Task: estimate the HSE06@PBE result for the trigonal MgHgZnTe₃ (11-20) surface (P3m1, #156) (4.5 Å thick).
Answer: calculated smallest direct gap 2.791 eV

Task: estimate the PET-MAD-S 1.6+D3(BJ) (machine-learned potential) result for monoclinic Ba₅Sr₃Zn₄S₁₂ (Pm, #6).
Answer: atomic volume 25.1 Å3/atom

Task: estimate the DFT-PBE result for the cubic MoNiSi (110) surface (F-43m, #216) (7.9 Å thick).
Answer: work function φ 4.69 eV

Q: What does DFT-PBEsol give for the monoclinic PdSb₂ (001) surface (C2/c, #15) (9.0 Å thick)?
A: The work function φ is 4.51 eV.

Task: estimate the PET-OMat-S (machine-learned potential) result for cubic CaCd₃ (Pm-3m, #221).
Answer: formation energy -0.24 eV per atom
When CaCd3 (phase not stated) is measured, the formation enthalpy is -30 kcal/mol (298 K).

Q: What does MACE-MPA-0 (machine-learned potential) give for tetragonal Pb₂ZrTiO₆ (I4mm, #107)?
A: The atomic volume is 14.2 Å3/atom.

Q: What does DFT-PBEsol give for the trigonal ordered Cd₀.₅Zn₀.₅S (11-20) surface (P3m1, #156) (7.9 Å thick)?
A: The ionization potential (IP) is 6.14 eV.

Task: estimate the PBEsol+U result for Sn substituting for Ga in a sheet of NiGa2S4 (1 in 8) (remark: not the ground state; doubtful: the moment doesn't fit the electron count, so bands are partly filled on this k-mesh).
Answer: total spin magnetic moment of the cell 7.875 Bohr magnetons and maximum spin magnetic moment on a single atom 1.581 Bohr magnetons

Task: estimate the DFT-PBE result for a nickel dopant on a cobalt site in L21 MnCo₂Ge (doped with 6.25% nickel) (remark: doubtful: the average over energy may be far from the value at the Fermi level itself, and can even change the other way).
Answer: DOS spin polarization near EF 50.13 %

Q: What does DFT-PBEsol give for the rutile SnO₂ (001) surface (8.0 Å thick)?
A: The ionization potential (IP) is 6.47 eV.
Experiment gives SnO2 (P42/mnm) an ionisation energy of 8.6 eV.

Task: estimate the r2SCAN+rVV10 result for 1T-CrTe₂ (P-3m1, #164).
Answer: magnetization M 0.85 μB/atom
In experiments on CrTe2 (P-3m1), the saturation moment per atom is 0.5667 μB.

Task: estimate the SevenNet-0 (machine-learned potential) result for monoclinic Mg₂ZnCd₃O₆ (Cm, #8).
Answer: formation energy -1.63 eV per atom